Calculated properties

When GeVCSn [Pmm2] is calculated with optB86b-vdW, the density of states within about 0.2 eV of the Fermi level is 0.643 states/eV per atom and the mean Fermi velocity is 3.652 10⁵ m/s.

When body-centered cubic Ir is calculated with DFT (r2SCAN) (remark: doubtful), the net magnetic moment is 0.77 μB/atom.

We ran DFT-PBEsol on VSi$_3$ [Pm$\bar{3}$n] (keeping the VGe$_3$ lattice) and found that its density of states within about 0.2 eV of the Fermi level is 0.578 states/eV per atom, its spin polarisation near the Fermi level is -55.12 % and its largest spin moment on one atom is 1.203 μB.

When CrN [I4/mmm] (biaxial ε$_∥$ = -4.5%, (001) plane) is calculated with DFT-PBEsol, the volume is 7.8 Å³/atom. Experimentally, unstrained CrN (Fm-3m) has a volume of 8.92 Å³/atom (diffraction).

We ran DFT-PBEsol on a sheet of VCrBr6 and found that its work function is 5.55 eV.

We ran GW (G₀W₀@PBEsol) on cubic ZnSe ((001)-plane biaxial strain: -4.5%, cell clamped out of plane) and found that its calculated smallest direct gap is 2.438 eV. In experiments on ZnSe (F-43m), the band gap is 2.7 eV (p-type).

When a freestanding sheet of ZnGeSe$_2$ is calculated with DFT-PBEsol, the mean distance to the nearest neighbour is 2.459 Å, the height between the outermost atoms is 4.520 Å, the lattice constant a is 3.889 Å and the mean distance from the Zn site to its 4 nearest neighbours is 2.397 Å.

We ran DFT (r2SCAN) on Ga$_3$AlN$_3$P [P3m1] and found that its density of states within about 0.2 eV of the Fermi level is 0.055 states/eV per atom.

When CSi$_3$ [R3m] is calculated with GFN1-xTB (tight binding), the elastic constant C44 is 55.62 GPa.

When Ga$_3$AlP$_3$Sb [P3m1] (biaxial ε$_∥$ = +1.5%, (10$\bar{1}$0) plane) is calculated with DFT-PBEsol, the volume is 22.6 Å³/atom.

When AuNiBi$_2$ [P$\bar{3}$m1] is calculated with WC, the density of states within about 0.2 eV of the Fermi level is 0.483 states/eV per atom and the mean Fermi velocity is 6.033 10⁵ m/s.

We ran DFT-PBEsol on CaMg$_2$Sb$_2$ [P$\bar{3}$m1] (ε = +2.4% along [1$\bar{1}$00], all other strain components zero) and found that its calculated band gap is 0.58 eV.